HSE06 predicts that SrPb4Se4S (space group Immm) (-2% biaxial strain in the (100) plane) has a calculated electronic band gap of 1.2 eV.
HSE06 gives Tl2SeCl4Br2 (space group I4/mmm) (under biaxial strain of +3% in the (001) plane, other dimensions fixed) a calculated electronic band gap of 3.0 eV.
GW (G0W0@r²SCAN) predicts that (pentafluorophenyl)silver(I) (AgC6F5) (space group Cmcm) (+3.38% [001]/[100] shear strain) has a calculated electronic band gap of 5.0 eV.
MGGAC predicts that BaCuCrF6 (space group C2) has a calculated electronic band gap of 0.9 eV.
r²SCAN+rVV10 gives Ta2WS4Te2 (space group P3m1) a calculated electronic band gap of 0.0 eV.
LAK gives Sr2Ag2ZrSe4S (space group Cm) a calculated electronic band gap of 0.6 eV.
PBEsol gives Hf3MoC4 (space group I4/mmm) a calculated electronic band gap of 0.0 eV.
HSE06+D3 predicts that Ne (space group P63/mmc) has a calculated electronic band gap of 14.7 eV. Experiment gives Ne (solid) a band gap of 21.58 eV (from exciton series limit, J=3/2).
optPBE-vdW predicts that HfMoSi (space group P-62m) has a calculated electronic band gap of 0.0 eV.
HSE06 gives ordered HfS0.5Se1.5 (space group P3m1) ((0001) plane strained biaxially by -1%) a calculated electronic band gap of 1.1 eV. Experiment gives unstrained HfS0.5Se1.5 (alloy, P-3m1) a band gap of 1.35 eV (300 K, optical absorption edge).
PBEsol gives a nanosheet of B2NAs a calculated electronic band gap of 1.1 eV.
LAK predicts that CsRbLi2SSe (space group Amm2) has a calculated electronic band gap of 2.3 eV.